Computed values

Q: What does DFT (r2SCAN) give for Li₂BaSe₂ in P-3m1 (lattice fixed to that of Li₂BaS₂)?
A: The calculated direct gap Eg,dir is 3.140 eV.

Q: What does HSE06+D3 give for Sr₂SI₂ in P-3m1?
A: The calculated direct gap Eg,dir is 4.476 eV.

Q: What does hybrid DFT (HSE06) give for Sr₄PBiO in I4mm?
A: The calculated direct gap Eg,dir is 1.743 eV.

Task: estimate the DD-r2SCANH result for BeZnSeTe in Pmm2 (+1.5% uniaxial deformation along [001], cell otherwise fixed).
Answer: calculated direct gap Eg,dir 2.600 eV

Q: What does DFT (PBEsol) give for La₃YSc₄S₁₂ in Pm?
A: The calculated direct gap Eg,dir is 1.609 eV.

Task: estimate the hybrid DFT (HSE06) result for AlSb in F-43m (+2% uniaxial deformation along [110], cell otherwise fixed).
Answer: calculated direct gap Eg,dir 2.022 eV, total energy per atom referenced to zero strain 3.697 meV/atom and axial stress under uniaxial loading (tensile positive) 2.024 GPa
As measured, unstrained AlSb (zincblende, F-43m) has a smallest direct gap of 2.22 eV.

Q: What does DFT-LDA give for hexagonal GaS?
A: The calculated direct gap Eg,dir is 1.479 eV.
Experimentally, it has a smallest direct gap of 3.05 eV.

Q: What does r2SCAN+D3(BJ)-ATM give for Mg₃Cd₂ZnTe₆ in P3m1?
A: The calculated direct gap Eg,dir is 1.584 eV.

Task: estimate the hybrid DFT (HSE06) result for GeTiO4 in Cmmm.
Answer: calculated direct gap Eg,dir 2.903 eV

Task: estimate the GW (G0W0 from HSE06) result for LiHfPtAl in F-43m (lattice fixed to that of LiHfPtIn).
Answer: calculated direct gap Eg,dir 2.355 eV

Task: estimate the r2SCAN0 result for Ag₂SnSSe₂ in Cmc2₁.
Answer: calculated direct gap Eg,dir 1.772 eV

Q: What does hybrid DFT (HSE06) give for RbCdTlCl₆ in P312?
A: The calculated direct gap Eg,dir is 3.760 eV.